Compound & Space group & Case & lab value & Method & Remark & Result \\
\hline
orthorhombic AlNbO$_4$ (aluminum orthoniobate) & Imm2, no. 44 & +1% biaxial strain in the (001) plane & - & GGA-PBEsol & - & strain energy 1.130 meV per atom; ⟨σ$_∥$⟩ (tension positive) 1.088 GPa \\
SrTi2SnO6 & Fm-3m & - & - & MACE-MPA-0 (machine-learned potential) & - & Hill shear modulus 96.63 GPa; polycrystalline Young's modulus (Hill) 246.5 GPa; C$_{11}$ 311.1 GPa; C$_{12}$ 119.0 GPa; C$_{44}$ 97.05 GPa \\
WSSe & P-3m1 & - & - & LDA & - & Hill shear modulus 51.67 GPa; polycrystalline Young's modulus (Hill) 123.5 GPa; C$_{11}$ 242.9 GPa; C$_{12}$ 52.16 GPa; C$_{13}$ 16.09 GPa \\
trigonal TaNbWC$_3$ & P3m1, no. 156 & - & - & GGA-PBEsol & - & formation energy from the elements -0.39 eV atom⁻¹ \\
Si (elemental silicon) & - & - & density 2.3 g/cm³ (298 K, rounded value), a = 5.43 Å (298 K) & LDA & - & mass per unit volume 2.352 g cm⁻³; average nearest-neighbour interatomic distance 2.344 Å; unit-cell parameter a 5.413 Å; mean bond length between the Si site and its 4 nearest neighbours 2.344 Å \\
β-gallium monosulfide & - & -0.75% uniaxial strain along [1-100] & unstrained GaS (P63/mmc): smallest direct gap 2.79 eV (powder, diffuse reflectance) & HSE06@PBE & - & computed smallest direct gap 2.631 eV \\
orthorhombic TiSiO$_4$ (titanium orthosilicate) & Cmmm, no. 65 & +1% uniaxial strain along [001] & - & GGA-PBE & - & longest Si–X distance (X = first-shell neighbor) 1.831 Å; mean transverse normal strain -0.315 % \\
cubic PdFe & Pm-3m, no. 221 & - & - & GGA-PBEsol & not the ground state; without LO-TO splitting & highest phonon wavenumber at q = 0 (without LO–TO splitting) 181 cm^-1 \\
CdBe4Se5 & I-4m2 & - & - & GGA-PBE & - & hole effective mass (harmonic mean over directions) 0.445 m_0; Hill shear modulus 39.01 GPa; polycrystalline Young's modulus (Hill) 98.19 GPa; C$_{11}$ 126.4 GPa; C$_{12}$ 24.02 GPa \\
tetragonal Hf$_3$TiS$_8$ & I-42m, no. 121 & - & - & PET-OMAD-S (machine-learned potential) & - & cell volume per atom 19.6 A^3/atom \\
orthorhombic Ta$_3$Zr$_3$Sb$_2$ & Pmm2, no. 25 & - & - & WC & - & electronic DOS in a window of about ±0.2 eV centered on the Fermi energy 1.185 states/eV per atom \\
CdMgCl4 & - & sheet, +3.2% biaxial strain in its plane & - & PBE+D3(BJ) & - & computed smallest direct gap 4.095 eV \\
Ge3Sb4 & P63/m & - & - & GGA-PBEsol & - & mass per unit volume 5.135 g cm⁻³; average nearest-neighbour interatomic distance 2.705 Å; unit-cell parameter a 10.99 Å; unit-cell parameter c 4.361 Å; mean bond length between the Sb site and its 3 nearest neighbours 2.718 Å \\
tetragonal Pb$_2$HfZrO$_6$ & P4/mmm, no. 123 & - & - & GGA-PBEsol & - & unit-cell parameter a 4.125 Å; unit-cell parameter c 8.252 Å; mass per unit volume 9.227 g cm⁻³; average nearest-neighbour interatomic distance 2.228 Å; minimum distance from Zr to its nearest neighbors 2.062 Å; longest Zr–X distance (X = first-shell neighbor) 2.077 Å \\
hexagonal CaCu$_5$ & P6/mmm, no. 191 & +1% biaxial strain in the (0001) plane & - & PET-OMAD-S (machine-learned potential) & - & cell volume per atom 14.7 A^3/atom \\
trigonal Cd$_3$O$_2$Se & P-3m1, no. 164 & - & - & LAK & - & cell volume per atom 16.9 A^3/atom \\
cubic Cs$_2$GeI$_6$ & Fm-3m, no. 225 & -2.4% uniaxial strain along [110] & - & GGA-PBEsol & - & mass per unit volume 5.054 g cm⁻³; average nearest-neighbour interatomic distance 3.018 Å; minimum distance from Ge to its nearest neighbors 2.761 Å; longest Ge–X distance (X = first-shell neighbor) 2.772 Å \\
tetragonal FePtCo$_6$ & P4/mmm, no. 123 & - & - & SevenNet-l3i5 (machine-learned potential) & - & compression modulus 209 GPa \\
ZnSnPAs & I212121 & - & - & GGA-PBEsol & - & hole effective mass (harmonic mean over directions) 0.065 m_0; Hill shear modulus 36.36 GPa; polycrystalline Young's modulus (Hill) 92.35 GPa; VRH Poisson's ratio 0.270; isotropic aggregate V$_P$ 4.755 km/s \\
AgGaO2 & P3m1 & - & AgGaO2 (Pna21): volume 13.59 Å³/atom (293 K, diffraction) & GGA-PBE & - & cell volume per atom 14.1 A^3/atom \\
Ni6MnO8 & R-3m & -0.5% biaxial strain in the (0001) plane & - & GGA-PBE & - & ⟨σ$_∥$⟩ (tension positive) -1.261 GPa \\
monoclinic Ti$_3$IrSi$_4$ & Pm, no. 6 & - & - & PET-OMat-S (machine-learned potential) & - & compression modulus 157 GPa \\
CuAu-ordered Ga$_2$PAs & - & +2% biaxial strain in the (100) plane & unstrained Ga2PAs (alloy, F-43m): band gap 2.0 eV (300 K) & GW (G0W0@PBE) & - & computed band-gap energy 1.12 eV \\
trigonal InAl$_2$P$_3$ & P3m1, no. 156 & -3.6% biaxial strain in the (0001) plane, other dimensions held & - & GW (G0W0@PBE) & - & computed smallest direct gap 2.855 eV \\
tetragonal BaPbSn$_2$O$_6$ & P4/mmm, no. 123 & +1.2% shear strain between [110] and [001] & - & PET-OMAD-S (machine-learned potential) & - & strain energy 0.508 meV per atom; tangential stress 0.973 GPa \\
rhombohedral InAlS$_3$ & R3c, no. 161 & -1% biaxial strain in the (0001) plane & - & SevenNet-0 (machine-learned potential) & - & strain energy 2.031 meV per atom; ⟨σ$_∥$⟩ (tension positive) -1.657 GPa \\
tetragonal RbInH$_4$ & I-4m2, no. 119 & - & - & PBE+D3 & - & hole effective mass (harmonic mean over directions) 0.876 m_0 \\
tetragonal Au$_2$PdIn & P4/mmm, no. 123 & -3% biaxial strain in the (001) plane & - & rSCAN & - & computed band-gap energy 0.00 eV \\
chalcopyrite AISe & I-42d, no. 122 & - & volume 27.27 Å³/atom (diffraction) & MACE-MPA-0 (machine-learned potential) & - & cell volume per atom 29.1 A^3/atom \\
wurtzite gallium monophosphide & P6$_3$mc, no. 186 & - & GaP (F-43m): volume 20.24 Å³/atom (diffraction) & GGA-PBE & - & cell volume per atom 20.9 A^3/atom \\
InAgO & Cmme & at 15 GPa & - & PBE+D4 & - & cell volume per atom 15.4 A^3/atom \\
orthorhombic HfTaSi$_2$ & Cmmm, no. 65 & - & - & r²SCAN & - & Fermi velocity averaged over the Fermi surface 5.325 10⁵ m/s \\